Calculated properties

According to MS-PBEl, orthorhombic AlIn3PSb3 [Amm2] has a theoretical band gap of 0.0 eV. At the TASK level, cubic AgGa5S8 [F-43m] (lattice fixed to that of Sc5AgS8) shows a theoretical band gap of 0.5 eV. According to GW (G0W0 from HSE06), BaPb2SrO4 [P4/mmm] has a theoretical band gap of 0.7 eV. At the HSE06 level, CuAu-ordered AlGaN2 (+2.25% [100]/[001] shear strain) shows a theoretical band gap of 4.2 eV. At the HSE06 level, orthorhombic SiSSe [I2_12_12_1] shows a theoretical band gap of 3.6 eV. At the r²SCAN level, tetragonal AgRu4Nb3 [I4/mmm] shows a theoretical band gap of 0.0 eV. According to LDA, tetragonal Pt2MgYSb2 [P-4m2] has a theoretical band gap of 0.0 eV. At the MN12-SX level, HfV2O4 [Imma] shows a theoretical band gap of 3.6 eV. According to HSE06, InAlAsP [P-4m2] has a theoretical band gap of 1.8 eV. At the HSE06 level, tetragonal HgMgGe2As4 [I-4] (under uniaxial strain of +1.2% in the [001] direction) shows a theoretical band gap of 0.6 eV. At the optB86b-vdW level, cubic CuPdIrTi [F-43m] shows a theoretical band gap of 0.0 eV. According to HSEsol+SOC, hexagonal GaPtBa [P-6m2] has a theoretical band gap of 0.0 eV. According to WC, tetragonal ZnCu2I4 [I-42m] (+2% [100] uniaxial strain, lateral dimensions fixed) has a theoretical band gap of 1.5 eV. Experimentally, ZnCu2I4 (I-42m) has a band gap of 3.1 eV (film, optical absorption). At the SOGGA11-X level, Cd3ZnO4 [Pm] shows a theoretical band gap of 3.2 eV. Experiment gives Cd3ZnO4 (alloy, Fm-3m) an optical gap of 2.8 eV. According to HSE06, orthorhombic Zn2HgS3 [Imm2] has a theoretical band gap of 2.1 eV. According to r²SCAN, MgLaCuZn [Imm2] has a theoretical band gap of 0.0 eV. At the WC level, cubic Ga2Sc6O [Fm-3m] (lattice fixed to that of Sc6Al2O) shows a theoretical band gap of 0.0 eV. According to PBEsol, orthorhombic Cu4CdCaO6 [Pmm2] ((100)-plane biaxial strain: -3%) has a theoretical band gap of 0.0 eV. According to r2SCANh, tetragonal TlAgCs2Cl2F4 [I4/mmm] has a theoretical band gap of 2.1 eV. According to LDA, TiIrAgGa [F-43m] has a theoretical band gap of 0.0 eV. At the HSE06+D3(BJ) level, rhombohedral MoSTe [R3m] ((0001) biaxial strain, ε_∥ = +2%, ε_⊥ = 0) shows a theoretical band gap of 0.8 eV. At the PBEsol level, MgO (under uniaxial strain of +2% in the [001] direction) shows a theoretical band gap of 4.5 eV. Experiment gives unstrained MgO (Fm-3m) a band gap of 7.8 eV (direct). According to r2SCAN+D3(BJ), orthorhombic BiBa2KO5 [Immm] ((010) biaxial strain, ε_∥ = -3%, ε_⊥ = 0) has a theoretical band gap of 2.4 eV. According to LDA, orthorhombic Mo2TiWTe8 [Pmm2] (P = 0.5 GPa) has a theoretical band gap of 0.0 eV.